Calculated properties

zinc-blende tin carbide by PBEsol -> bulk modulus B 134 GPa
Ga<sub>2</sub>B<sub>2</sub>PSb<sub>3</sub> [No. 160] by MACE-MPA-0 (machine-learned potential) -> bulk modulus B 71 GPa
MgZnSnO<sub>4</sub> [No. 74] by PBEsol -> bulk modulus B 159 GPa
Na2ZrMoO6 [R3] by PET-MAD-S 1.6+D3(BJ) (machine-learned potential) -> bulk modulus B 125 GPa
CsCl-type LiPd by WC -> bulk modulus B 83 GPa
bcc tantalum by PBE -> bulk modulus B 197 GPa [expt.: bulk modulus 193 GPa]
InP (indium phosphide) [No. 166] by PBE -> bulk modulus B 52 GPa [expt.: InP (F-43m): bulk modulus 72.9 GPa]
wurtzite aluminum antimonide by PBEsol -> bulk modulus B 54 GPa [expt.: AlSb (sphalerite, F-43m): bulk modulus 59.3 GPa (300 K, from elastic constants, ultrasonic wave propagation)]
SiGe [No. 194] by SevenNet-l3i5 (machine-learned potential) -> bulk modulus B 88 GPa
CdSnGe<sub>2</sub>O<sub>7</sub> [No. 5] by MACE-MPA-0 (machine-learned potential) -> bulk modulus B 123 GPa
TaNbRu<sub>6</sub> [No. 123] by PET-OMAD-S (machine-learned potential) -> bulk modulus B 280 GPa
TlGaSSe [No. 187] by rVV10 -> bulk modulus B 30 GPa
PtCd<sub>2</sub> [No. 225] by PBEsol -> bulk modulus B 102 GPa
Mg3Tm [Pm-3m] by r2SCAN+rVV10 -> bulk modulus B 26 GPa
BP (boron phosphide) [No. 160] by r2SCAN+rVV10 -> bulk modulus B 70 GPa [expt.: BP (F-43m): bulk modulus 173 GPa]
SnMoS<sub>4</sub> [No. 187] by vdW-DF-C09 (remark: doubtful: the cell is unstable against strain in DFT) -> bulk modulus B 56 GPa
rock-salt ZrN [Fm-3m] by TPSS -> bulk modulus B 258 GPa [expt.: bulk modulus 216 GPa (single crystal, from measured single-crystal elastic constants)]
Ta2MnFe [P4/mmm] by PET-OMat-S (machine-learned potential) -> bulk modulus B 215 GPa
Ga<sub>3</sub>PAs<sub>2</sub> [No. 119] by PBE -> bulk modulus B 66 GPa
HfSi4C3Ge2 [I-4m2] by MACE-MPA-0 (machine-learned potential) -> bulk modulus B 109 GPa
KBiF4 [R-3m] by SevenNet-l3i5 (machine-learned potential) -> bulk modulus B 42 GPa
Hf<sub>2</sub>ZrTiSi<sub>4</sub> [No. 6] by PET-MAD-S 1.6 (machine-learned potential) -> bulk modulus B 137 GPa
ScCoH<sub>2</sub> [No. 47] by PET-OMat-S (machine-learned potential) -> bulk modulus B 110 GPa
beta-tin(II) telluride by PBE -> bulk modulus B 41 GPa [expt.: bulk modulus 45.7 GPa (cubic, single crystal, 80 K, from single-crystal elastic constants)]